DFT results

Q: What does MACE-MPA-0 (machine-learned potential) give for ZnTeO4 (P2/c, no. 13)?
A: The polycrystalline shear modulus in the Voigt-Reuss-Hill approximation is 52.32 GPa, the VRH-averaged elastic modulus E is 136.4 GPa, the Hill-averaged Poisson ratio is 0.303, the isotropic aggregate VP is 5.530 km/s, the speed of sound (shear waves, polycrystal) is 2.938 km/s and the Debye temperature from elastic constants is 430.1 K.

Q: What does PBEsol give for GaAl3N4 (P-4m2, no. 115) (uniaxial strain ∥ [001]: +3%)?
A: The lowest zone-center optical phonon frequency (negative if imaginary) is 177.6 1/cm.

Q: What does PBEsol give for CaSi2Ge2 (P-3m1, no. 164) (using the CaAl2Ge2 cell parameters)?
A: The mean nearest-neighbour (NN) spacing is 2.605 angstrom and the average Si-site bond length (4 nearest neighbors) is 2.500 angstrom.

Experimentally, TiN (Fm-3m) at ambient pressure has a volume of 9.49 Å³/atom (diffraction).
Q: What does SevenNet-0 (machine-learned potential) give for δ-TiN (P = 1.5 GPa)?
A: The V/N is 9.6 Å3/atom.

Q: What does HSE06@PBE give for K4ClF3 (Pm-3m, no. 221)?
A: The calculated band gap is 7.47 eV.

Q: What does PET-MAD-S 1.6 (machine-learned potential) give for PdAuSnSb (P3m1)?
A: The lowest zone-center optical phonon frequency (negative if imaginary) is 55.12 1/cm.

Q: What does PET-OMAD-S (machine-learned potential) give for Ru2Al3 (I4/mmm, no. 139)?
A: The bulk modulus K is 179 GPa.

Task: estimate the PBE result for cubic BAs (+2.4% biaxial strain parallel to (111)).
Answer: electron effective mass m* 0.31 m0